First-principles data

As measured, CuAsSe (Pbcn) has a volume of 21.29 Å³/atom (diffraction).
Task: estimate the r2SCAN+rVV10 result for CuAsSe (Pnma).
Answer: volume per atom 21.1 Å^3/atom

Task: estimate the r2SCAN+rVV10 result for wurtzite GeSi (P6₃mc).
Answer: enthalpy of formation 0.03 eV atom⁻¹

Task: estimate the r²SCAN result for Ca₇Mn₁₆BeAs₁₆ (Cm).
Answer: volume per atom 21.4 Å^3/atom

Task: estimate the r2SCAN+rVV10 result for K₄Bi₂S (C2/m).
Answer: enthalpy of formation -0.77 eV atom⁻¹

Q: What does RPBE give for a (0001)-oriented surface of LiMgPtGa (P6₃mc) (slab: large)?
A: The DFT-RPBE adsorption energy E_ads of H is -0.21 eV, the CH₃ adsorption energy using the revised PBE functional of Hammer, Hansen and Nørskov is 0.92 eV and the RPBE-calculated ΔE_ads(H) − ΔE_ads(CH₃) is -1.13 eV.

Task: estimate the r²SCAN result for SrAl₂C₂ (Pnma).
Answer: shear elastic modulus 97 GPa and Young's modulus of elasticity 231 GPa

Task: estimate the r²SCAN result for KNa₄CuP₂ (R3̄m).
Answer: magnetization M 0.00 Bohr magnetons per atom

Task: estimate the r²SCAN result for NiPt₂Al₃ (P3̄m1).
Answer: bulk modulus 187 GPa